Simulation summary

Compound; Space group; Case; Theory; Computed band gap [eV]; lab value
CaN2Cl2; C2/m, #12; (001) plane strained biaxially by +2.4%; DD-r2SCANH; 9.95; -
Cd4Mg3S5Se2; R3m, #160; same cell size and shape as Mg3Zn4S5Se2; MS-PBEl; 2.30; -
Ba2ZnCuAl6; R-3m; -; DFT (PBEsol); 0.00; -
Li2YScSeS3; Pm; -; DFT-LDA; 1.44; -
Y3ScC2; R-3m; -; SCAN; 0.00; -
TiZrBa2N4; P4mm, #99; (001) plane strained biaxially by +2.4%; r2SCAN meta-GGA; 1.19; -
CdSiN2; I-42d, #122; -; HSE06 hybrid DFT; 3.04; -
Al2In4NP5; Pm, #6; -; HISS; 0.83; -
ZnLu2La; P4mm, #99; same cell size and shape as LaSc2Zn; HSE03+SOC; 0.00; -
Tl2TiBr6; C2/m; on the lattice of Tl2ZrBr6; r2SCAN meta-GGA; 1.68; -
rhombohedral Sb2Te3; R-3m, #166; -; HSE06+D3(BJ); 0.18; band gap 0.3 eV (300 K)
PdNa2H6; Fm-3m, #225; +3% strain applied along the [001] axis; MS0; 3.48; -
SnGe2C; R3m, #160; (0001) plane strained biaxially by -1%; DFT (PBEsol); 0.00; -
Ge7C; Amm2; -; LAK; 0.00; -
KHBrI; Pm, #6; -; HSE06 hybrid DFT; 4.80; -
NiRb2F6; Fm-3m, #225; same cell size and shape as Cs2NiF6; MVS; 2.14; -
Sn2ZrS2Se4; P3m1, #156; +2.4% strain applied along the [0001] axis; HSEsol; 1.14; -
Ag2PbSiS3Se; P1, #1; -; r2SCAN+SOC; 0.75; -
wurtzite-derived Mg2SbN3; -; -1.6% strain applied along the [001] axis; r2SCANh; 2.63; -
InAl5P3Bi3; P3m1; on the lattice of InAl5P3Sb3; HISS; 0.00; -
GaAlN2; R-3m; at 3 GPa; GLLB-SC; 4.42; -
HgZn4MgO6; C2, #5; -; sX-LDA; 1.73; -
Ti4PtAg; P4/mmm; -; HSE06 hybrid DFT; 0.00; -
GaInN2; R3m, #160; +2% (0001) biaxial strain, out-of-plane dimension fixed; r2SCAN meta-GGA; 0.42; In0.5Ga0.5N (alloy, wurtzite, P63mc): band gap 1.75 eV (film, 295 K, optical absorption)
CuAgZr4; P4/mmm, #123; -; HSE06 hybrid DFT; 0.00; -
AgCNS; Pnnm, #58; -; HSE06 hybrid DFT; 3.42; AgCNS (C2/c): band gap 3.4 eV (powder, nanostructure, diffuse reflectance)
Ga5CuSc3; P-62m, #189; -; r2SCAN meta-GGA; 0.00; -
CaNaP; P4/nmm, #129; -; AK13; 3.35; -
TlAgCs2Cl2F4; I4/mmm, #139; -; HSE06 hybrid DFT; 2.09; -
InAgMgTe3; Cm, #8; same cell size and shape as MgAgGaTe3; HSE06 hybrid DFT; 1.37; -
Li2Al2TeSe3; C2; -; HSE06 hybrid DFT; 3.53; -
HfS2; R-3m, #166; external pressure of 1 GPa; GW (G0W0 from r2SCAN); 2.01; HfS2 (P-3m1) at ambient pressure: band gap 2.0 eV (indirect)